First-principles data

crystal	space group	system	method	remark	result	measured
Na2CuSi2O6	P21/c	-	DFT-PBE	-	largest local magnetic moment (spin contribution) 0.596 Bohr magnetons	-
MnFe2Co2Ni7	Pmmm	-	MEAM (force field)	-	bulk modulus B 188 GPa	-
orthorhombic GeHf$_{2}$O$_{8}$Zr	Cmmm	-	DFT-r2SCAN	-	enthalpy of formation -3.29 eV/atom	-
zinc-blende CdS	F-43m	-	PBE+D3	-	calculated energy gap 1.01 eV	band gap = 2.5 eV (cubic, direct)
ErS	F-43m	-2.25% biaxial strain in the (001) plane	DFT-PBE	-	density of states within about 0.2 eV of the Fermi energy 2.751 states/eV per atom; average band velocity magnitude at E$_{F}$ 0.680 10⁵ m/s; electron spin polarization in an energy window around E$_{F}$ -77.33 %; largest local magnetic moment (spin contribution) 2.301 Bohr magnetons; E$_{strained}$ − E$_{unstrained}$ -10.08 meV/atom; direction-averaged in-plane stress σ$_{ip}$ (positive for tension) -0.928 GPa	-
tetragonal FeNi$_{6}$Pt	P4/mmm	-	DFT (LDA)	-	net magnetic moment μ 0.84 Bohr magnetons per atom	-
tetragonal MoN$_{2}$V	P4/mmm	constrained to the TiMoN$_{2}$ lattice	RPBE	doubtful	net magnetic moment μ 0.18 Bohr magnetons per atom	-
As$_{4}$BrClI$_{2}$Se$_{4}$	-	two-dimensional crystal, +0.75% uniaxial strain along the shortest lattice vector	TPSS	-	E$_{vac}$ − E$_{VBM}$ 5.38 eV	-
fcc gold	-	pressure: 2 GPa	revPBE	-	density of states within about 0.2 eV of the Fermi energy 0.279 states/eV per atom; average band velocity magnitude at E$_{F}$ 13.57 10⁵ m/s	-
rhombohedral In$_{2}$Li$_{4}$PbSn	R-3m	-	r2SCAN+D3(BJ)	doubtful: it includes the strain energy of another functional's geometry	enthalpy of formation -0.35 eV/atom	-
hexagonal C$_{2}$GeTi$_{4}$Zn	P-6m2	(10-10) in-plane biaxial strain of +2%	DFT-PBE	-	mean atomic volume 14.1 Å³/atom	-
orthorhombic copper(I) gallium oxide (CuGaO$_{2}$)	Cmc2$_{1}$	(010) in-plane biaxial strain of +4.5%	rev-vdW-DF2	-	distance from O to its farthest first-shell neighbor 2.292 Å; strain perpendicular to the (010) plane -4.309 %	-
InGaCuO4	R3m	+0.75% uniaxial strain along [11-20]	r2SCAN+D4	-	density of states within about 0.2 eV of the Fermi energy 0.150 states/eV per atom; electron spin polarization in an energy window around E$_{F}$ -94.44 %; largest local magnetic moment (spin contribution) 0.673 Bohr magnetons	-
trigonal AlGe$_{2}$SbSe$_{5}$	P3m1	(0001) in-plane biaxial strain of +1.6%	rev-vdW-DF2	-	E$_{strained}$ − E$_{unstrained}$ 3.804 meV/atom; direction-averaged in-plane stress σ$_{ip}$ (positive for tension) 1.628 GPa	-
Cs2NaNiF6	Fm-3m	-	DFT-HSE06	-	net magnetic moment μ 0.10 Bohr magnetons per atom	-
rhombohedral C$_{5}$N$_{8}$Si	R-3m	-	MACE-MPA-0+D3(BJ) (machine-learned potential)	without LO-TO splitting	highest Γ-point phonon frequency 1289 cm-1	-
cubic ZrO2	Fm-3m	-	DFT-r2SCAN	-	a 5.089 Å; theoretical density 6.209 g/cm³; average distance from each atom to its closest neighbor 2.204 Å	a = 5.07 Å (fluorite), density = 5.89 g/cm³ (cubic, single crystal)
monoclinic C$_{2}$HfSn	Cm	-	PET-OMAD-S+D3(BJ) (machine-learned potential)	-	mean atomic volume 15.4 Å³/atom	-
trigonal GaInN$_{2}$	P3m1	-	GFN1-xTB (tight binding)	-	lowest optical phonon frequency at Γ (imaginary shown as negative) 51.91 cm-1	-
CdSn3Te4	P-43m	on the lattice of CdZn3Te4	DFT-PBEsol	-	density of states within about 0.2 eV of the Fermi energy 0.447 states/eV per atom	-
cubic zirconium(IV) silicate (ZrSiO$_{4}$)	F-43m	-	MACE-MPA-0 (machine-learned potential)	-	mean atomic volume 24.1 Å³/atom	ZrSiO4 (I41/amd): volume = 10.99 Å³/atom (diffraction)
Cu6PdSn	P4/mmm	-	SevenNet-l3i5 (machine-learned potential)	-	mean atomic volume 13.6 Å³/atom	-
AlBAs2	I212121	-1% uniaxial strain along [001]	DFT-r2SCAN	-	electron band mass 0.35 m_0	-
monoclinic S$_{3}$SeSn$_{2}$	Cm	-	r2SCAN+D3(BJ)	-	calculated energy gap 1.02 eV	-